First-principles data

Q: What does DFT-r2SCAN give for γ-germanium nitride?
A: The isotropic shear modulus is 182 GPa, the Young's modulus (isotropic average) is 438 GPa, the ν (polycrystalline) is 0.205, the C11 is 404 GPa, the C12 is 169 GPa and the C13 is 169 GPa.
Experimentally, it has a shear modulus of 188 GPa (laser ultrasonics).

Task: estimate the PBE+D3 result for RDP (rubidium dihydrogen phosphate) in I-42d.
Answer: lattice parameter a 7.579 angstrom and lattice constant c 7.289 angstrom
In the lab, it shows a = 7.58, c = 7.28 Å (H2_2 (KH2PO4 type)).

Task: estimate the RPBE result for yttrium gallium garnet (Y3Ga5O12) in Ia-3d.
Answer: C33 231 GPa, C44 81.8 GPa and C66 81.8 GPa
In the lab, it shows a C44 of 95.47 GPa (ultrasonic velocities).

Q: What does r2SCAN+D3 give for hexagonal close-packed yttrium?
A: The lattice parameter a is 3.620 angstrom and the lattice constant c is 5.836 angstrom.
Measurements on it find a = 3.64, c = 5.74 Å (hcp, 298 K).

Q: What does DFT-r2SCAN give for CdI2-type magnesium iodide in P-3m1?
A: The energy of cohesion is 2.64 eV/atom.
In the lab, it shows a cohesive energy of 180 kcal/mol, or 2.602 eV per atom.

Q: What does vdW-DF3-opt2 give for cubic BaSnO3 in Pm-3m?
A: The compression modulus is 146 GPa.
Experimentally, it has a bulk modulus of 146 GPa (cubic, ceramic).

Task: estimate the DFT-HSE06 result for half-Heusler HoNiSb.
Answer: lattice parameter a 6.283 angstrom
Experiment gives it a = 6.262 Å (powder).

Q: What does MS2 give for LuCd4O(BO3)3 in Cm?
A: The calculated band gap is 2.25 eV.